First-principles data

Task: estimate the PBEsol result for Cs2LiIrC6N6 [Fm-3m, cubic].
Answer: cell parameter a 10.68 angstrom
Measurements on it find a = 10.72 Å (diffraction).

Task: estimate the r2SCAN result for BiS2 [C2/m].
Answer: cell parameter a 15.87 angstrom, lattice parameter b 4.053 angstrom, c 11.67 angstrom, theoretical density 6.052 g/cc, mean nearest-neighbour distance 2.423 angstrom and lattice angle β of the conventional cell 127.0 degrees

Task: estimate the PBEsol result for an As-on-S substitution in magnesium thioindate [I41/amd, tetragonal] (substituted fraction x = 1/16).
Answer: cell parameter a 7.585 angstrom, c 10.90 angstrom, average of the 4 shortest interatomic distances from the doping site 2.665 angstrom and change in average atomic volume 1.059 %

Task: estimate the r2SCAN result for alpha-cristobalite silicon(IV) oxide.
Answer: cell parameter a 4.971 angstrom and c 6.895 angstrom
Experiment gives SiO2 (P41212) a = 4.97, c = 6.93 Å (α-cristobalite, 298 K).

Task: estimate the PBE result for MgFeB4 [P6/mmm, hexagonal].
Answer: cell parameter a 3.001 angstrom and c 6.619 angstrom

Task: estimate the PBE result for PbCd2Sn2S5 [I4/mmm].
Answer: cell parameter a 4.110 angstrom, c 28.30 angstrom, theoretical density 5.766 g/cc, mean nearest-neighbour distance 2.721 angstrom and average distance between Cd and its 6 nearest neighbours 2.820 angstrom

Task: estimate the PBEsol result for ordered In0.5Al0.5Sb [R3m, rhombohedral].
Answer: cell parameter a 4.482 angstrom and c 21.95 angstrom

Q: What does rVV10 give for PaCl5 [C2/c]?
A: The cell parameter a is 7.782 angstrom, the lattice parameter b is 11.27 angstrom and the c is 8.488 angstrom.
As measured, it has a = 7.97, b = 11.35, c = 8.36 Å (X-ray diffraction, on the paper's own axes).

Task: estimate the PBEsol result for Ca2AsH [P4/mmm, tetragonal].
Answer: cell parameter a 4.708 angstrom, c 3.843 angstrom, theoretical density 3.042 g/cc, mean nearest-neighbour distance 2.525 angstrom and average distance between Ca and its 2 nearest neighbours 2.354 angstrom

Q: What does r2SCAN give for cubic perovskite cesium cadmium tribromide [Pm-3m, cubic]?
A: The cell parameter a is 5.545 angstrom.
Experimentally, it has a = 5.33 Å (diffraction).

Q: What does r2SCAN give for an Al-on-Si substitution (next to 4 Si) in ordered Si0.5Ge0.375Sn0.125 [P3m1, trigonal] (6.25% Al substitution)?
A: The cell parameter a is 3.986 angstrom, the c is 13.27 angstrom, the average of the 4 shortest interatomic distances from the doping site is 2.438 angstrom and the change in average atomic volume is 0.655 %.

Q: What does PBEsol give for a C-on-N substitution (site 5 of 8) in GeSi2N4 [Pm, monoclinic] (substituted fraction x = 1/16)?
A: The cell parameter a is 7.779 angstrom, the lattice parameter b is 2.985 angstrom, the c is 7.808 angstrom, the average of the 3 shortest interatomic distances from the doping site is 1.823 angstrom and the change in average atomic volume is 1.283 %.